At the GW (G₀W₀@r2SCAN) level, Rb2CaCd2Te4 (C2/m) shows a computed band gap Eg of 2.65 eV. At the HSE06 level, RbSrMg4 (F-43m) shows a computed band gap Eg of 0.00 eV. At the PBEsol level, Ta2MoW3 (Cmmm) shows a computed band gap Eg of 0.00 eV. At the HISS level, W2GeSi3 (Amm2) shows a computed band gap Eg of 0.00 eV. According to HSE06+D3(BJ), AsTe2 (C2/m) has a computed band gap Eg of 0.39 eV. At the PBEsol level, CoNiCuAl3 (P3m1) shows a computed band gap Eg of 0.00 eV. According to HSE06, Ti6ZnSn (Pm-3) (at the lattice parameters of Ti6ZnGa) has a computed band gap Eg of 0.00 eV. At the vdW-DF3-opt1 level, YScCuAg (F-43m) shows a computed band gap Eg of 0.00 eV. At the HSE06 level, BaTeSeS (Pmm2) shows a computed band gap Eg of 0.00 eV. According to r2SCAN, Mg2ZnO3 (P4/nmm) has a computed band gap Eg of 2.96 eV. According to r2SCAN+SOC, TiZn2Sb (P4/mmm) has a computed band gap Eg of 0.00 eV. At the AM05 level, PbZn3SSe3 (Pmm2) shows a computed band gap Eg of 0.67 eV. According to HSE06, ilmenite-type CaSnO3 (+1% equibiaxial strain in (0001)) has a computed band gap Eg of 4.64 eV. As measured, unstrained CaSnO3 (R-3) has a band gap of 4.4 eV (powder, optical absorption). According to r2SCAN, SrPdAg4 (P-6m2) has a computed band gap Eg of 0.00 eV. According to HSE06, Au2InSn (Pm) has a computed band gap Eg of 0.00 eV. At the HSE06 level, akimotoite (MgSiO3) (uniaxial strain ∥ [0001]: +4.5%) shows a computed band gap Eg of 7.65 eV. Experiment gives unstrained MgSiO3 (enstatite, Pbca) a band gap of 8.8 eV (300 K, normal-incidence specular reflectance). At the HSE06 level, Ag2In2TeSe3 (C2) shows a computed band gap Eg of 0.95 eV. According to HISS+SOC, 4H-SnS2 (P63mc) has a computed band gap Eg of 2.07 eV. As measured, it has a band gap of 2.22 eV (4-layer polytype, optical absorption). At the HSE06 level, TiSiO4 (Cmmm) (under 10 GPa pressure) shows a computed band gap Eg of 2.70 eV. According to LDA (VWN), MgCdZn2O4 (I-42m) has a computed band gap Eg of 0.82 eV. At the HSE06 level, PdAuCuSn2 (P3m1) shows a computed band gap Eg of 0.00 eV. According to PBEsol, IrClBr3 (Cc) has a computed band gap Eg of 0.00 eV. At the HSE06 level, ZnAl2SiP4 (I-42m) (on the lattice of ZnGa2SiP4) shows a computed band gap Eg of 2.16 eV. According to B3LYP, Ga3AsSb2 (Cmc21) has a computed band gap Eg of 0.65 eV. According to PBEsol, HgZnTe2 (Cm) (remark: doubtful: the gap is so narrow that the bands may be crossed or inverted) has a computed band gap Eg of 0.08 eV. According to RS-DDH, MgCdSSe (Pmm2) has a computed band gap Eg of 2.87 eV. At the OFR2 level, VRh (Pm-3m) shows a computed band gap Eg of 0.00 eV. According to BEEF-vdW, Ba2Ag5SbSe5S (Cm) has a computed band gap Eg of 0.86 eV. According to HLE16, Rb2SnBrI3 (Immm) has a computed band gap Eg of 1.58 eV. At the B1WC level, half-Heusler TiIrAs shows a computed band gap Eg of 1.66 eV. According to HSE06+D3(BJ), InNH2 (R3m) has a computed band gap Eg of 3.26 eV. According to r2SCAN+rVV10, Zn2PCl2 (C2/m) (on the lattice of Hg2PCl2) has a computed band gap Eg of 2.15 eV.